Calculated properties

Compound & Space group & System & lab value & Theory & Remark & Result \\
\hline
Li2TaNbO6 & R3 & -2.25% uniaxial strain along [0001] & - & PBEsol & - & lattice parameter along the a axis 5.172 Å; unit-cell parameter c 13.48 Å; calculated density 6.121 g/cm³; average nearest-neighbor distance ⟨d$_{NN}$⟩ 1.933 Å; shortest Nb nearest-neighbour distance 1.900 Å; longest center-to-vertex distance in the Nb coordination polyhedron 2.069 Å \\
SnWS$_{2}$Te$_{2}$ & Imm2 & -1% biaxial strain in the (100) plane & - & PBEsol & - & electronic density of states near the Fermi level (within about 0.4 eV) 0.455 states/eV per atom; energy difference ΔE with respect to the unstrained lattice 0.929 meV/atom; average of the two in-plane principal stresses (tension taken as positive) -0.466 GPa \\
gallium phosphide (GaP) & F-43m & on the lattice of InP & unstrained GaP (phase not stated): band gap = 2.26 eV (indirect, approximate) & LDA & doubtful: the gap is so narrow that the bands may be crossed or inverted & calculated energy gap 0.13 eV \\
LiKO & F-43m & - & - & WC & - & calculated min. direct gap 2.740 eV \\
Na2LaNdO4 & I-4m2 & +3% uniaxial strain along [110] & - & MACE-MPA-0 (machine-learned potential) & - & energy difference ΔE with respect to the unstrained lattice 6.176 meV/atom; stress along the uniaxial loading direction (positive for tension) 4.087 GPa \\
NiCo$_{3}$Ge$_{2}$ & Pm & +3% shear strain between [100] and [010] & - & vdW-DF-cx & - & total magnetic moment per atom 0.18 μB/atom \\
Pt3PdSi4 & Pm & - & - & LAK & - & electronic density of states near the Fermi level (within about 0.2 eV) 0.238 states/eV per atom \\
ZnCaSeTe & R3m & at 3 GPa & - & PBEsol & - & volumetric change -4.955 % \\
AlIn$_{2}$P$_{3}$ & I-4m2 & - & - & PBEsol & - & heat of formation -0.32 eV/atom \\
Ru$_{2}$WTiN$_{2}$ & P4mm & - & - & LDA & - & volume 11.5 Å^3/atom \\
L10 AuAg & P4/mmm & -0.5% biaxial strain in the (100) plane & - & PBEsol & - & electronic density of states near the Fermi level (within about 0.2 eV) 0.238 states/eV per atom; mean magnitude of the group velocity on the Fermi surface 11.57 10⁵ m/s; energy difference ΔE with respect to the unstrained lattice 0.644 meV/atom; average of the two in-plane principal stresses (tension taken as positive) -1.174 GPa \\
gallium telluride (GaTe) & - & isolated sheet, +2% biaxial strain in its plane & - & r2SCAN & doubtful & m$_{e}$* 0.28 m_0 \\
Cs2SnF6 & Fm-3m & - & - & PET-MAD-S 1.6+D3(BJ) (machine-learned potential) & without LO-TO splitting & highest-frequency Γ mode without LO–TO splitting 552 cm-1 \\
HgZnSTe & R3m & - & - & SevenNet-0 (machine-learned potential) & - & volume 28.2 Å^3/atom \\
Bi$_{2}$Mg$_{2}$Ba & P-3m1 & +1.5% biaxial strain in the (0001) plane & - & PBE0 & - & calculated energy gap 1.53 eV \\
ZnLa & Pm-3m & - & - & MACE-MPA-0 (machine-learned potential) & - & polycrystalline longitudinal sound velocity 3.386 km s⁻¹; shear sound speed (polycrystalline) 1.855 km s⁻¹; Θ$_{D}$ (elastic) 206.2 K \\
bismuth telluride (Bi$_{2}$Te$_{3}$) & - & isolated sheet & - & PBE+D4 & - & heat of formation -0.13 eV/atom \\
Ge4S2SeTe & Cm & - & - & LDA & - & m$_{e}$* 0.24 m_0 \\
GaCuBr$_{4}$ & C2/m & +1% uniaxial strain along [010] & - & LDA & - & volume 22.7 Å^3/atom \\
PbSrRb$_{2}$Br$_{6}$ & P2$_{1}$/c & - & - & LDA & - & m$_{e}$* 0.37 m_0 \\
NbTa$_{5}$N$_{6}$ & R3 & at 6 GPa & - & MACE-MPA-0 (machine-learned potential) & doubtful: it relaxed to a cell whose proportions differ from the given one's by over 8% & volume 12.3 Å^3/atom \\
lithium bromide (LiBr) & - & isolated sheet, +3.2% biaxial strain in its plane & - & PET-OMat-S (machine-learned potential) & - & frequency of the lowest Γ-point optical mode (negative values denote imaginary frequencies) 62.58 cm-1 \\
LiSbS$_{2}$ & R-3m & - & - & PBE & - & B$_{0}$ 44 GPa \\
half-Heusler PtHfGe & - & - & - & GLLB-SC & - & directional harmonic mean hole mass ⟨1/m$_{h}$*⟩⁻¹ 0.280 m_0 \\
wurtzite HgS & P63mc & on the lattice of CdS & - & Stillinger-Weber (force field) & - & frequency of the lowest Γ-point optical mode (negative values denote imaginary frequencies) 54.79 cm-1 \\
InAuSb2 & R3m & - & - & RPBE & - & electronic density of states near the Fermi level (within about 0.2 eV) 0.596 states/eV per atom; mean magnitude of the group velocity on the Fermi surface 6.352 10⁵ m/s \\
NbTiC$_{2}$ & P4/mmm & - & - & PBEsol & - & volume 10.5 Å^3/atom \\
VInN$_{2}$Cl$_{2}$ & Cm & - & - & PBE+D3(BJ) & - & heat of formation -0.57 eV/atom \\
NbZrC & P2/m & - & - & LDA & - & calculated density 7.255 g/cm³; average nearest-neighbor distance ⟨d$_{NN}$⟩ 2.180 Å; lattice parameter along the a axis 5.204 Å; length of lattice vector b 3.221 Å; unit-cell parameter c 5.469 Å; ∠(a, c) of the conventional cell 101.7 degrees \\
ReMo$_{3}$S$_{4}$Se$_{4}$ & P-6m2 & -1% biaxial strain in the (0001) plane & - & PBE+D3(BJ) & - & lattice strain Δd/d$_{0}$ of the (0001) planes 0.400 % \\
PbSb2O6-type strontium metaantimonate & P-31m & -3% uniaxial strain along [0001] & unstrained SrSb2O6 (P-31m): volume = 14.35 Å³/atom (294 K, diffraction) & PBE+D3(BJ) & - & volume 14.9 Å^3/atom \\
Fe$_{3}$Li$_{2}$TeO$_{8}$ & P6$_{3}$mc & +4.5% biaxial strain in the (0001) plane, other dimensions held & - & PBE & - & total magnetic moment per atom 1.00 μB/atom \\